Simulation summary

| Formula | Symmetry | System | Method | Result | expt. |
|---|---|---|---|---|---|
| Ti4MoNi3 | Cmcm | - | GGA-PBEsol | formation energy -0.32 eV/atom | - |
| bismuth antimonide | C2/m | start: HSE06 | G₀W₀@HSE06 with spin-orbit coupling | margin of the class by G0W0 0.59 eV; inversion energy by G0W0 (negative if inverted) -0.59 eV; lasting inversion energy by G0W0 -0.59 eV | - |
| niobium monoboride (001) surface | I4_1/amd | - | r²SCAN | work function 3.96 eV | NbB (Cmcm): work function = 3.61 eV (298 K) |
| pyrochlore Lu2V2O7 | - | transition: Curie | HSE06 fit to orders | mean-field Curie temperature by the fit to orders in HSE06 55 K; Curie-Weiss temperature by the fit to orders in HSE06 55 K; magnon bandwidth by the fit to orders in HSE06 38 meV; spin-wave stiffness by the fit to orders in HSE06 57 meV Å² | Curie-Weiss temperature = 97.4 K (from the high-temperature magnetic susceptibility, on a powder) |
| RbNiMoO4F | C2/c | - | r²SCAN | net magnetic moment 0.00 μB/atom | - |
| BaSrCrRuO6 | P3m1 | - | r²SCAN | net magnetic moment 0.00 μB/atom | - |
| Ag2Mn4GeTe3 | P-4m2 | - | r2SCAN+rVV10 | density 5.99 g/cm³; energy above competing phases 202 meV/atom; cohesive energy 3.35 eV/atom; states at Fermi level 0.36 per eV per atom | - |
| PbMg2O4 | Pnma | - | HSE | calculated band gap 2.18 eV | - |
| half-Heusler MgCuSb | F-43m | - | r²SCAN | density 5.88 g/cm³; energy above competing phases -50 meV/atom; cohesive energy 3.05 eV/atom; states at Fermi level 0.11 per eV per atom | - |
| CsCuTe3 | C2/c | (010) surface | r2SCAN+rVV10 | ionization energy 3.74 eV | - |
| NiAs-type magnesium telluride (11-24) surface | P6_3/mmc | - | r2SCAN+rVV10 | surface energy 0.54 J/m2 | - |
| MgZrTe3 | P63/mmc | - | r2SCAN+rVV10 | density 4.88 g/cm³; energy above competing phases 261 meV/atom; cohesive energy 3.85 eV/atom | - |